With DFT-r2SCAN, we obtain for Zn substituting for Al (site 4 of 4) in InAl2P3 (P3m1) (1 in 16) a lattice constant a of 3.952 Å, a lattice constant c of 19.66 Å, a mean distance from the doped site to its 4 nearest neighbours of 2.386 Å and a change in volume per atom of -0.219 %.
With DFT-r2SCAN, we obtain for ordered Si<sub>0.5</sub>Ge<sub>0.5</sub> (#1) a lattice constant a of 3.926 Å, a lattice constant b of 6.789 Å and a lattice constant c of 11.75 Å.
Calculations on chromium on the iron site (Cr<sub>Fe</sub>) (site 3 of 4) in Fe<sub>4</sub>Mn<sub>3</sub> (#160) (25% Cr-doped) with DFT-r2SCAN (remark: not the ground state; doubtful: the cells may be in different spin or electronic states, so their differences needn't come from the stated change) yield a lattice constant a of 2.676 Å, a lattice constant c of 44.01 Å, a mean distance from the doped site to its 12 nearest neighbours of 2.641 Å and a change in volume per atom of 1.618 %.
Calculations on Ag<sub>2</sub>BaSiSe<sub>2</sub>Te<sub>2</sub> (#42) with DFT-HSE06 yield a lattice constant a of 10.17 Å, a lattice constant b of 10.71 Å, a lattice constant c of 8.666 Å, a density of 5.593 g/cm³, a mean distance to the nearest neighbour of 2.608 Å and a shortest distance between two atoms of 2.265 Å.
Calculations on rhenium on the palladium site (Re<sub>Pd</sub>) in Cu3Au-type SnPd<sub>3</sub> (1 of 24 replaced) with DFT-r2SCAN yield a lattice constant a of 4.011 Å, a mean distance from the doped site to its 12 nearest neighbours of 2.829 Å and a change in volume per atom of 0.182 %.
In the lab, BaLiSb (P63/mmc) shows a = 4.898, c = 9.014 Å (293 K, diffraction). Calculations on BaLiSb (#194) with DFT-PBEsol yield a lattice constant a of 4.877 Å and a lattice constant c of 8.944 Å.
With DFT-r2SCAN, we obtain for thallium on the tin site (Tl<sub>Sn</sub>) (next to 4 Si) in ordered Sn<sub>0.375</sub>Ge<sub>0.375</sub>Si<sub>0.25</sub> (#25) (1 of 12 replaced) a lattice constant a of 4.149 Å, a lattice constant b of 4.223 Å, a lattice constant c of 12.09 Å, a mean distance from the doped site to its 4 nearest neighbours of 2.597 Å and a change in volume per atom of 0.063 %.
Calculations on iridium on the cobalt site (Ir<sub>Co</sub>) in CuCo<sub>3</sub>S<sub>8</sub> (#148) (1 of 6 replaced) with DFT-PBEsol yield a lattice constant a of 7.790 Å, a lattice constant c of 9.535 Å, a mean distance from the doped site to its 6 nearest neighbours of 2.346 Å and a change in volume per atom of 2.533 %.